First-principles data

Hf1 Nb4 (R-3m, #166) (at the lattice parameters of TiNb4) was studied in PBEsol, where its lowest optical phonon at the zone centre (negative if imaginary) equals 118.1 cm⁻¹.
Within rVV10, C1 Se2 (Cmce, #64) (remark: doubtful: two programs disagree under rVV10) is found to have a lowest optical phonon at the zone centre (negative if imaginary) of 32.50 cm⁻¹.
Ge2 O7 Y2 (P21/m, #11) was studied in PBEsol, where its static permittivity equals 10.8.
Within r2SCAN+rVV10, S2 Ta1 Te2 W1 (P3m1, #156) (remark: without LO-TO splitting) is found to have a top optical phonon of 378 cm⁻¹.
β-Sn (I41/amd) (+0.8% biaxial strain in the (100) plane) was studied in LDA, where its volume equals 26.2 Å³ per atom. Experimentally, unstrained Sn (I41/amd) has a volume of 27.05 Å³/atom (diffraction).
Cu4 Ru1 Ti3 (P4/mmm, #123) was studied in LDA (VWN), where its density of states within about 0.2 eV of the Fermi level equals 0.557 states/eV per atom and its largest spin moment on one atom equals 0.001 μB.
Cs3Au2Br (P4/mmm) was studied in rMS-RPBEl, where its volume equals 47.1 Å³ per atom.
S4 Sn1 V1 (R3m, #160) was studied in r2SCAN+rVV10, where its energy of formation equals -0.61 eV per atom.
Within PET-OMAD-S (machine-learned potential), Pt4SO3 (I-42m) is found to have a bulk modulus of 168 GPa.
Within r2SCAN, wolframite-type MgMoO4 (remark: doubtful: two programs disagree under PBEsol) is found to have a mean lattice thermal conductivity at 300 K of 6.425 W/(m K) and a mean lattice thermal conductivity at 300 K with a single isotope of each element of 6.526 W/(m K).
Au1 Pt2 Zn1 (I-4m2, #119) was studied in PBEsol, where its lowest optical phonon at the zone centre (negative if imaginary) equals 93.13 cm⁻¹.
As2 Nb1 Si2 Ti1 (P4mm, #99) was studied in PBEsol, where its resistivity at 300 K equals 23.5 μΩ cm.